Simulation summary

Within WC, face-centered tetragonal indium is found to have a mean atomic volume of 25.8 Å^3/atom. As measured, it has a volume of 25.49 Å³/atom (diffraction). Within SevenNet-0 (machine-learned potential), TiO2 (titania) (space group P6_222) is found to have a mean atomic volume of 20.1 Å^3/atom. Experimentally, TiO2 (P42/mnm) has a volume of 10.39 Å³/atom (300 K, diffraction). Within PET-MAD-S 1.6+D3(BJ) (machine-learned potential), GaAlN2 (space group P-4m2) is found to have a mean atomic volume of 10.8 Å^3/atom. ordered Ga0.75Al0.25N (space group P3m1) ((0001) biaxial strain, ε = +1%) was studied in GFN1-xTB (tight binding), where its mean atomic volume equals 13.0 Å^3/atom. ordered MoS1.75Se0.25 (space group Pm) (uniaxial strain ∥ [010]: +2.25%) was studied in PBE+D3(BJ), where its mean atomic volume equals 17.8 Å^3/atom. Within MACE-MPA-0 (machine-learned potential), Ru4GeSi (space group P-6m2) (at 4 GPa) is found to have a mean atomic volume of 13.5 Å^3/atom. Within PBE, InGa6AlN8 (space group P-42m) ((001) biaxial strain, ε = +2.4%) is found to have a mean atomic volume of 12.3 Å^3/atom. YCoC2 (space group Amm2) was studied in r2SCAN, where its mean atomic volume equals 11.9 Å^3/atom.